formula  space group  case  theory  remark  result  experiment
tetragonal Cr2 Ni5 Rh1  No. 139  -  DFT (r2SCAN)  doubtful: the run may have ended in a false, metastable or unconverged electronic or spin state  average volume per atom 11 Å3/atom  -
rhombohedral C5 Ta2 Ti3  No. 166  -  r2SCAN-L  -  density of states within about 0.4 eV of the Fermi energy 0.267 states/eV per atom  -
Heusler MnCo2Sn  -  substitutional rhodium on the cobalt site, substitution level 1/16  DFT (r2SCAN)  -  energy of substitution -0.9 eV  -
Mo4InGeC2  P-6m2  -  DFT (LDA)  -  density of states within about 0.2 eV of the Fermi energy 0.519 states/eV per atom  -
hexagonal Nb1 Ni3  No. 194  -  DFT (r2SCAN)  -  average volume per atom 12 Å3/atom  Nb1 Ni3 (Pmmn): volume 12.32 Å³/atom (diffraction)
tetragonal Ag1 Cl2 Li1  No. 122  neutral chlorine monovacancy, supercell size: 32 atoms  DFT (r2SCAN)  -  calculated largest energy gap near the Fermi level 1.122 eV; calculated energy separation between the highest filled and lowest empty states 0.484 eV  -
LaMnSbO6  P312  (11-20) surface, 5.1 Å film  TASK  -  highest spin moment of any atom 2.957 Bohr magnetons  -
moissanite-6H (silicon carbide)  -  substitutional molybdenum on the silicon site (site 3 of 3), substitution level 1/24  hybrid DFT (HSE06)  doubtful: it includes the strain energy of another functional's geometry  energy of substitution 4.1 eV  -
orthorhombic Cu5 Ge1 Pd6  No. 65  (010) slab, slab thickness = 18.9 Å  BEEF-vdW  -  WF 5.0 eV  -
trigonal I2 Mg2 Se1  No. 164  free-standing 2D crystal, 2-layer  rVV10  -  energy of cleavage 0.3 J m⁻²  -
tetragonal Ga1 Rh4 Sc2 Zn1  No. 123  neutral rhodium on the scandium site (site 1 of 2), 32-atom cell, μi = μi(pure element)  DFT-PBEsol  -  E_f 2.8 eV  -
tetragonal MnSn2 (manganese distannide)  No. 140  substitutional tantalum on the manganese site, substitution level 1/8  BEEF-vdW  -  density of states within about 0.4 eV of the Fermi energy 0.677 states/eV per atom; spin polarization near the Fermi level -19.02 %; total spin magnetic moment of the cell 17.88 Bohr magnetons; highest spin moment of any atom 2.887 Bohr magnetons  -
tetragonal Ba1 Mg1 Pt2 Zn1  No. 119  neutral zinc monovacancy, supercell size: 25 atoms  DFT (r2SCAN)  -  mean radial displacement of the defect's first coordination shell (positive outward) 0.235 Å; maximum host-atom displacement Δr_max 0.238 Å  -
In2S3  Fddd  (010) surface, 8.0 Å film  hybrid DFT (HSE06)  doubtful: this method may have relaxed the cell to another structure than the given one  ionization potential 6.7 eV  -
orthorhombic Ag2 Ge1 Hg1 S2 Te2  No. 42  substitutional antimony on the tellurium site, substitution level 1/8  hybrid DFT (HSE06)  -  energy of substitution 0.9 eV  -
orthorhombic Ag1 In1 S4 Sb1  No. 74  substitutional phosphorus on the sulfur site (next to 1 Ag, 1 In and 2 Sb), substitution level 1/16  MS-PBEl  -  density of states within about 0.4 eV of the Fermi energy 0.273 states/eV per atom  -